| crystal | symmetry | system | method | remark | result | experimental value |
|---|---|---|---|---|---|---|
| Ba3SrHf4O12 | Amm2 | +2.4% biaxial strain in the (001) plane | r2SCAN | without LO-TO splitting | highest phonon wavenumber at q = 0 (without LO–TO splitting) 803 cm⁻¹ | - |
| Ag$_3$Cu | P4/mmm, tetragonal | - | PET-OMAD-S (machine-learned potential) | - | ΔE$_f$ 0.05 eV per atom | - |
| h-BN-type MgO | - | pressurized to 4 GPa | HSE06+BSE | - | refractive index n at 589 nm with electron-hole interaction 1.785 | MgO (periclase, Fm-3m) at ambient pressure: refractive index = 1.74 (visible light) |
| Ti$_2$TaMoNb$_2$C$_6$ | C2, monoclinic | (001) plane strained biaxially by -1.5%, remaining dimensions unchanged | PBEsol | without LO-TO splitting | highest phonon wavenumber at q = 0 (without LO–TO splitting) 740 cm⁻¹ | - |
| ilmenite-type MnNiO$_3$ | R-3, rhombohedral | biaxially strained by -3% in the (0001) plane | optB88-vdW+U | - | theoretical band gap 2.49 eV | MnNiO3 (rhombohedral, R-3): band gap = 2.2 eV (nanostructure, UV-visible absorption) |
| LiTeO3F | C2/m | - | r2SCAN+D3(BJ) | - | density 3.960 g/cc; mean nearest-neighbor separation 1.826 angstrom; a 9.667 angstrom; lattice parameter b 7.822 angstrom; c-axis lattice parameter 4.472 angstrom; lattice parameter β (conventional cell) 91.79 degrees | - |
| Ru2InSn | P4/mmm | - | LDA | doubtful | mean Fermi velocity ⟨v$_F$⟩ 4.827 10⁵ m/s | - |
| La$_2$IrAg | P4/mmm, tetragonal | - | rMS-RPBEl | - | density of states N(E) averaged over approximately E$_F$ ± 0.2 eV 0.710 states/eV per atom; mean Fermi velocity ⟨v$_F$⟩ 5.769 10⁵ m/s | - |
| Sr2HfO4 | Pbam | - | PBEsol | - | lowest ω$_{opt}$(Γ) (< 0 if imaginary) 59.96 cm⁻¹; directionally averaged lattice thermal conductivity κ$_L$ at 300 K 6.663 W m-1 K-1; orientation-averaged phonon thermal conductivity at 300 K for isotopically pure material 6.681 W m-1 K-1 | - |
| Mg$_2$GeO$_4$ | Fd-3m, cubic | uniaxial strain ∥ [001]: -3% | BLYP | - | lowest ω$_{opt}$(Γ) (< 0 if imaginary) 182.6 cm⁻¹ | - |
| L12 Pt$_3$Ag | - | +1.6% strain along [001], no Poisson relaxation | r2SCAN | - | lowest ω$_{opt}$(Γ) (< 0 if imaginary) 113.2 cm⁻¹ | - |
| TeSe$_2$ | R-3m, rhombohedral | - | HSE06+D3 | - | volume per atom 28.2 Å³/atom | - |
| ZrS2 | C2/m | - | PBEsol | - | volume per atom 22.1 Å³/atom | - |
| Cd$_4$SSe$_2$Te | I-42m, tetragonal | - | Stillinger-Weber (force field) | - | K$_0$ 52 GPa | - |
| Zr$_3$VIn$_2$C$_2$ | P3m1, trigonal | - | HSE06 | - | density of states N(E) averaged over approximately E$_F$ ± 0.2 eV 0.252 states/eV per atom | - |
| K2CaZn2Te4 | C2/m | - | PBEsol | doubtful | ε(0) 11.9 | - |
| Ba$_4$Cu$_3$Au | P-6m2, hexagonal | - | r2SCAN | - | density of states N(E) averaged over approximately E$_F$ ± 0.4 eV 0.750 states/eV per atom; highest Gamma-point phonon wavenumber of the calculated cell 148.7 cm⁻¹; ΔE$_{mix}$ vs. P63/mmc BaCu and P63/mmc BaAu -18.29 meV per atom | - |
| Cs$_2$HgTe$_2$ | I4/mmm, tetragonal | - | PBEsol+D3(BJ) | - | electron effective mass 0.37 m0 | - |
| Sc$_2$SeS | R-3m, rhombohedral | - | PBEsol | - | K$_0$ 98 GPa | - |
| Zr$_3$N$_4$ | R-3m, rhombohedral | biaxially strained by +1.6% in the (0001) plane | DD-RSH-CAM | - | theoretical minimum vertical band gap 2.005 eV | unstrained Zr3N4 (cubic Th3P4 type, I-43d): band gap = 1.6 eV (direct; spectroscopy combined with theory, soft X-ray spectroscopy) |
| Cu2Sb-type MnAlGe | P4/nmm, tetragonal | - | MACE-MPA-0 (machine-learned potential) | - | volume per atom 14.7 Å³/atom | volume = 15.15 Å³/atom (diffraction) |
| CaMg$_5$As$_4$ | P-3m1, trigonal | biaxially strained by -4.5% in the (10-10) plane | MACE-MPA-0 (machine-learned potential) | - | lowest ω$_{opt}$(Γ) (< 0 if imaginary) 66.82 cm⁻¹ | - |
| AuPbAsO$_4$ | P-1, triclinic | - | PBEsol | - | ε(0) 14.0 | - |
| PdNiSb | F-43m, cubic | fixed AuNiSb cell | LDA | - | density of states N(E) averaged over approximately E$_F$ ± 0.2 eV 0.680 states/eV per atom; mean Fermi velocity ⟨v$_F$⟩ 6.317 10⁵ m/s; highest spin magnetic moment among all atomic sites 0.000 μ_B | - |
| CsRbAu$_2$Cl$_2$F$_4$ | Cm, monoclinic | - | WC | - | ΔE$_f$ -1.61 eV per atom | - |
| Fr$_3$Cs$_2$HBr$_4$ | C2/m, monoclinic | - | PBEsol | - | volume per atom 45.5 Å³/atom | - |
| PtSSe | R-3m | +3.6% shear strain between [1-100] and [0001] | r2SCAN+D3(BJ) | - | mean nearest-neighbor separation 2.435 angstrom; minimum first-shell distance around S 2.409 angstrom; maximum distance from S to its first-shell neighbors 2.412 angstrom | - |
| double perovskite Cs$_2$NaLuBr$_6$ | - | - | N12 | - | ΔE$_f$ -1.76 eV per atom | - |
| Y$_2$TeH$_4$ | R-3m, rhombohedral | - | HSE06 | - | theoretical band gap 1.81 eV | - |
| Cs$_3$Sc$_2$AlSb$_3$H$_3$ | R3, rhombohedral | - | r2SCAN | - | density 3.802 g/cc; mean nearest-neighbor separation 2.317 angstrom; a 8.166 angstrom; c-axis lattice parameter 20.05 angstrom; mean distance d$_{avg}$ of the 3 nearest atoms from the Cs site 2.976 angstrom | - |
| Na3TaSe4 | I-42m | - | HSE06 | - | theoretical band gap 3.13 eV | - |
| Mg$_2$CdHgSSe$_3$ | Amm2, orthorhombic | - | LAK | - | electron effective mass 0.18 m0 | - |